We ran HSE06 on Na4CdAs2 [R-3m, no. 166] and found that its calculated E_gap is 1.08 eV.
We ran r²SCAN on potassium fluorosilicate (K2SiF6) [P-3m1, no. 164] and found that its calculated E_gap is 8.67 eV. Measurements on K2SiF6 (Fm-3m) find an optical gap of 9.6 eV (powder, 7.3 K, exciton peak in synchrotron VUV luminescence excitation spectrum).
When rock-salt scandium nitride [Fm-3m, no. 225] is calculated with HSE06, the calculated E_gap is 0.91 eV. As measured, it has a band gap of 0.9 eV.
When RbAu3Se2 [P-3m1] is calculated with DD-r2SCANH with spin-orbit coupling, the calculated E_gap is 2.11 eV.
We ran HSE06 on Si4OCl4 [Pm] and found that its calculated E_gap is 1.97 eV.
When Ti2MoIr [Fm-3m, no. 225] is calculated with r²SCAN, the calculated E_gap is 0.00 eV.
When Ba2NH [R-3m] is calculated with DD-r2SCANH with spin-orbit coupling, the calculated E_gap is 2.55 eV.
When Cs6PtTe2 [P-62m] is calculated with HSE06, the calculated E_gap is 2.28 eV.
When CoNi3P12 [R-3, no. 148] is calculated with r²SCAN, the calculated E_gap is 0.00 eV.
We ran r²SCAN on CsZnInTe3 [Pmn2_1, no. 31] and found that its calculated E_gap is 0.78 eV.
When zirconium diiodide (ZrI2) [R3m, no. 160] is calculated with vdW-DF3-opt2, the calculated E_gap is 0.49 eV. Measurements on ZrI2 (α (β-MoTe2 type), P21/m) find a band gap of 0.1 eV (approximate, electrical).
When SnClF3 [I4mm, no. 107] is calculated with rev-vdW-DF2, the calculated E_gap is 2.41 eV.